Mg3GeSi4N8 (No. 5), neutral V_Mg (site 2 of 2), periodic cell with 32 atoms
functional: HSE06
calculated largest gap near E_F: 1.838 eV
calculated E_LUMO − E_HOMO: 1.838 eV

BaIn2Te4 (Cccm), Bi substituting for Te (site 1 of 2), 1 in 16
functional: HSE06
calculated largest gap near E_F: 0.909 eV
calculated E_LUMO − E_HOMO: 0.909 eV
net spin magnetization integrated over the cell: 1 μB
highest spin magnetic moment among all atomic sites: 0.403 μB

zinc telluride (No. 181), S_Te, substituted fraction x = 1/12
functional: TM
calculated largest gap near E_F: 0.741 eV
calculated E_LUMO − E_HOMO: 0.741 eV
measured: undoped ZnTe (F-43m): band gap 2.3 eV (bulk)

zinc gallate (No. 74), neutral V_Zn, periodic cell with 28 atoms
functional: r2SCAN+rVV10
calculated largest gap near E_F: 1.895 eV
calculated E_LUMO − E_HOMO: 0.000 eV

SnCuScS3 (No. 11), Zn_Cu, substituted fraction x = 1/6
functional: r2SCAN+SOC
calculated largest gap near E_F: 1.071 eV
calculated E_LUMO − E_HOMO: 0.000 eV

chalcopyrite CuBS2
functional: HSE06
calculated largest gap near E_F: 2.745 eV
calculated E_LUMO − E_HOMO: 2.745 eV
measured: band gap 3.61 eV (powder, UV-Vis diffuse reflectance)

Hg3Cd3S5Se (No. 1)
functional: HSE06
calculated largest gap near E_F: 1.042 eV
calculated E_LUMO − E_HOMO: 1.042 eV

Sr2OPo (No. 129), neutral V_O, periodic cell with 32 atoms
functional: optB86b-vdW
calculated largest gap near E_F: 1.328 eV
calculated E_LUMO − E_HOMO: 0.000 eV

GaCuBe2Te4 (No. 121), In_Ga, substituted fraction x = 1/4
functional: r²SCAN
calculated largest gap near E_F: 1.075 eV
calculated E_LUMO − E_HOMO: 1.075 eV

vacancy-ordered double perovskite Rb2HfCl6 (Fm-3m)
functional: HSE06
calculated largest gap near E_F: 5.479 eV
calculated E_LUMO − E_HOMO: 5.479 eV

MgCd3Se4 (P-43m), Sb substituting for Se, 1 in 16
functional: PBEsol
calculated largest gap near E_F: 0.620 eV
calculated E_LUMO − E_HOMO: 0.000 eV

In2Ga2Al3As7 (Cm), Sb substituting for As (site 3 of 4), 1 in 14
functional: CAM-B3LYP
calculated largest gap near E_F: 3.858 eV
calculated E_LUMO − E_HOMO: 3.858 eV

HgCd4S4Se (No. 1), Cl_S (site 4 of 4), substituted fraction x = 1/16
functional: HSE06
calculated largest gap near E_F: 1.487 eV
calculated E_LUMO − E_HOMO: 0.000 eV

gallium nitride (No. 136), neutral V_Ga, periodic cell with 32 atoms
functional: PBEsol
calculated largest gap near E_F: 1.446 eV
calculated E_LUMO − E_HOMO: 0.103 eV
measured: undoped GaN (P63mc): band gap 3.45 eV (298 K, direct)

indium germanate (No. 141), Te_In, substituted fraction x = 1/8
functional: HSE06
calculated largest gap near E_F: 2.880 eV
calculated E_LUMO − E_HOMO: 0.000 eV
measured: undoped In2Ge2O7 (C2/m): band gap 4.43 eV

α-cesium tetraiodocadmate, In_Cd, substituted fraction x = 1/4
functional: PBEsol
calculated largest gap near E_F: 1.437 eV
calculated E_LUMO − E_HOMO: 0.202 eV

Zn4SSe2Te (No. 38)
functional: TPSSh
calculated largest gap near E_F: 1.417 eV
calculated E_LUMO − E_HOMO: 1.417 eV

LiNbO3-type MgTiO3 (R3c), Ge substituting for Mg, 1 in 8
functional: HSE06
calculated largest gap near E_F: 2.651 eV
calculated E_LUMO − E_HOMO: 2.651 eV
measured: undoped MgTiO3 (R-3): band gap 3.7 eV (298 K)

antifluorite sodium selenide (No. 225), S_Se, substituted fraction x = 1/8
functional: evGW0@r2SCAN
calculated largest gap near E_F: 4.074 eV
calculated E_LUMO − E_HOMO: 4.074 eV

Al2Ga3InAs6 (No. 1)
functional: HLE17
calculated largest gap near E_F: 0.609 eV
calculated E_LUMO − E_HOMO: 0.609 eV

Pt3VS2Se6, sheet
functional: HSE06
calculated largest gap near E_F: 1.100 eV
calculated E_LUMO − E_HOMO: 1.100 eV
highest spin magnetic moment among all atomic sites: 1.260 μB

LaCoH6 (R-3m), Nd substituting for La, 1 in 4
functional: PBEsol
calculated largest gap near E_F: 0.469 eV
calculated E_LUMO − E_HOMO: 0.469 eV

VTiO3 (No. 155), neutral Vac_V, periodic cell with 40 atoms
functional: HSE06
calculated largest gap near E_F: 0.520 eV
calculated E_LUMO − E_HOMO: 0.145 eV
net spin magnetization integrated over the cell: 3 μB
highest spin magnetic moment among all atomic sites: 1.970 μB

ZnMg2SSe2 (No. 36), Sb_Se, substituted fraction x = 1/16
functional: WC
calculated largest gap near E_F: 1.279 eV
calculated E_LUMO − E_HOMO: 0.274 eV